| Crystal | Symmetry | System | Functional | Remark | Result | lab value |
|---|---|---|---|---|---|---|
| Rh<sub>4</sub>Ag<sub>5</sub> | I4/mmm, tetragonal | - | r²SCAN | - | density of states N(E) averaged over approximately E<sub>F</sub> ± 0.4 eV 1.172 states/eV per atom | - |
| Mo<sub>4</sub>Cr<sub>3</sub> | I4/mmm, tetragonal | - | GGA-PBEsol | - | density of states N(E) averaged over approximately E<sub>F</sub> ± 0.2 eV 0.721 states/eV per atom; Hill-averaged shear modulus G<sub>H</sub> 111.0 GPa; polycrystalline Young's modulus (Hill) 293.3 GPa; c<sub>11</sub> 473.6 GPa; c<sub>12</sub> 162.8 GPa; c<sub>13</sub> 177.9 GPa | - |
| MoCo2Al | Fm-3m | - | PBEsol+DMFT | - | maximum long-time d-shell magnetic moment in the paramagnetic phase 0.699 Bohr magnetons; largest instantaneous d-shell moment m<sub>inst</sub> 1.777 Bohr magnetons; quasiparticle mass enhancement 2.161 | - |
| Nb<sub>2</sub>IrPd | P4/mmm, tetragonal | - | GGA-PBEsol | without LO-TO splitting | maximum zone-center phonon frequency (no LO-TO splitting) 231 cm^-1 | - |
| Pd4Ni5 | I4/mmm | - | HSE | - | calculated electronic band gap 0.0 eV | - |
| ordered Ge<sub>0.2</sub>Si<sub>0.8</sub>C | C2, monoclinic | neutral carbon monovacancy (VC) (site 3 of 3), 40-atom cell, from the pure elements | rev-vdW-DF2 | doubtful: it includes the strain energy of another functional's geometry | energy of formation 3.0 eV | - |
| Hf<sub>2</sub>PtSe<sub>3</sub>Te<sub>3</sub> | - | neutral hafnium monovacancy (VHf) (next to 3 Se and 3 Te) in a sheet, 27-atom cell | HSE | doubtful | vacuum work function 5.8 eV | - |
| CsNaPH | P3m1 | (11-20) surface, 15.2 Å film | HSE | - | ionization potential (IP) 3.2 eV | - |
| Rb<sub>3</sub>K<sub>2</sub>CuAs<sub>2</sub> | R-3m, rhombohedral | - | HSE | - | bulk modulus 18 GPa | - |
| NiAs-type IrSn | P6<sub>3</sub>/mmc, hexagonal | - | GGA-PBEsol | - | volume 19 Å³/atom | volume = 19.05 Å³/atom (diffraction) |
| MgNiO<sub>2</sub> | Pmmm, orthorhombic | - | GGA-PBEsol | - | maximum local spin moment 1.287 Bohr magnetons | - |
| γ-MoC | P-6m2, hexagonal | substitutional vanadium impurity at the molybdenum site, 1 in 18 | r²SCAN | - | density of states N(E) averaged over approximately E<sub>F</sub> ± 0.4 eV 0.247 states/eV per atom | - |